First-principles data

Compound  Space group  System  lab value  Theory  Result
HfMoN2  No. 164  under biaxial strain of +1% in the (0001) plane  -  DFT (LDA)  unit-cell edge length a 2.937 Å; cell length c 5.700 Å; density 11.79 g/cm3; average nearest-neighbour interatomic distance 2.203 Å; minimum first-shell distance around Hf 2.239 Å; longest Hf–X distance (X = first-shell neighbor) 2.239 Å
příbramite (copper antimony diselenide)  No. 62  under biaxial strain of -1.2% in the (010) plane  -  DFT-PBE  unit-cell edge length a 6.388 Å; cell length b 4.082 Å; cell length c 14.84 Å; density 5.892 g/cm3; average nearest-neighbour interatomic distance 2.470 Å; minimum first-shell distance around Se 2.405 Å
cubic Laves phase ScIr2  -  -  a = 7.346 Å (C15 Cu2Mg type)  DFT-PBE  unit-cell edge length a 7.406 Å; density 14.04 g/cm3; average nearest-neighbour interatomic distance 2.769 Å; minimum first-shell distance around Ir 2.618 Å; longest Ir–X distance (X = first-shell neighbor) 2.618 Å
cubic cesium hexafluoroaluminate  -  -  a = 9.323 Å (diffraction)  DFT-PBEsol  unit-cell edge length a 9.219 Å; density 4.575 g/cm3; average nearest-neighbour interatomic distance 2.216 Å; minimum first-shell distance around Cs 2.783 Å; longest Cs–X distance (X = first-shell neighbor) 3.294 Å
Ga (gallium)  No. 64  -1% [010] uniaxial strain  Ga (Cmce): a = 4.521, b = 7.662, c = 4.527 Å (293 K, on the paper's own axes); unstrained Ga (complex, Cmce): density 5.91 g/cm³ (298 K)  DFT-PBEsol  unit-cell edge length a 4.565 Å; cell length b 7.556 Å; cell length c 4.484 Å; density 5.988 g/cm3; average nearest-neighbour interatomic distance 2.484 Å; minimum first-shell distance around Ga 2.484 Å
NiFe  No. 187  -  NiFe (tetrataenite, P4/mmm): density 8.275 g/cm³ (calculated from cell)  DFT-PBEsol  unit-cell edge length a 2.472 Å; cell length c 4.060 Å; density 8.853 g/cm3; average nearest-neighbour interatomic distance 2.472 Å; minimum first-shell distance around Fe 2.472 Å; longest Fe–X distance (X = first-shell neighbor) 2.481 Å
PbTiCl6  No. 51  -  -  rVV10  unit-cell edge length a 6.335 Å; cell length b 10.80 Å; cell length c 6.236 Å; density 3.641 g/cm3; average nearest-neighbour interatomic distance 2.618 Å
Mg3ZnO4  No. 123  -  -  DFT (LDA)  unit-cell edge length a 2.957 Å; cell length c 8.350 Å; density 4.601 g/cm3; average nearest-neighbour interatomic distance 2.079 Å; minimum first-shell distance around Mg 2.067 Å; longest Mg–X distance (X = first-shell neighbor) 2.093 Å
HfVW  Imma  -  -  DFT-PBE  unit-cell edge length a 5.276 Å; cell length b 5.298 Å; cell length c 7.429 Å; density 13.22 g/cm3; average nearest-neighbour interatomic distance 2.784 Å
In4AlP2Sb3  No. 44  under biaxial strain of -1% in the (001) plane  -  DFT-r2SCAN  unit-cell edge length a 4.336 Å; cell length b 4.365 Å; cell length c 31.32 Å; density 5.118 g/cm3; average nearest-neighbour interatomic distance 2.652 Å; minimum first-shell distance around Al 2.474 Å
TaNb2CN2  No. 71  -  -  DFT-PBEsol  unit-cell edge length a 3.118 Å; cell length b 4.398 Å; cell length c 9.350 Å; density 10.54 g/cm3; average nearest-neighbour interatomic distance 2.179 Å; minimum first-shell distance around C 2.166 Å
NbRu2IrO8  No. 44  at 10 gigapascals  -  DFT-r2SCAN  unit-cell edge length a 6.369 Å; cell length b 6.484 Å; cell length c 6.108 Å; density 8.101 g/cm3; average nearest-neighbour interatomic distance 1.944 Å